Simulation summary

With HSE06, we obtain for TiTe3 (P4/mmm) a theoretical VBM–CBM gap of 0.0 eV.
Calculations on TeO3 (R-3c) (+1.6% uniaxial strain along [0001]) with LDA yield a theoretical min. direct gap of 1.320 eV.
Calculations on beta-GaN (at 3 GPa) with r²SCAN yield an incompressibility of 209 GPa. Experiment gives GaN (P63mc) at ambient pressure a bulk modulus of 180 GPa.
Calculations on SrSiN2 (I-42d) with HSE06 yield a V/N of 13 Å³/atom. When SrSiN2 (P21/c) is measured, the volume is 13.71 Å³/atom (150 K, diffraction).
With r2SCAN+D3(BJ)-ATM, we obtain for CsClF6 (R-3) (remark: doubtful) a hole effective mass mh* harmonically averaged over directions of 4.304 m_e.
With MACE-MPA-0 (machine-learned potential), we obtain for BaBiSbO6 (P312) a G_VRH of 31.06 GPa, an isotropic Young's modulus in the Voigt–Reuss–Hill (VRH) scheme of 81.28 GPa, an elastic modulus C11 of 159.9 GPa, an elastic modulus C12 of 81.99 GPa, an elastic modulus C13 of 32.85 GPa and an elastic modulus C33 of 80.89 GPa.
With LDA, we obtain for ZrTe2 (R-3m) (+2.4% uniaxial strain along [11-20]) an electronic density of states near the Fermi level (within about 0.2 eV) of 0.285 states/eV per atom and an average Fermi velocity of 4.485 10⁵ m/s.
With HSE12s, we obtain for TiNiCuAl (F-43m) (-0.5% biaxial strain in the (001) plane) a min. optical phonon freq. at Γ (imag. as negative) of 133.4 cm^-1.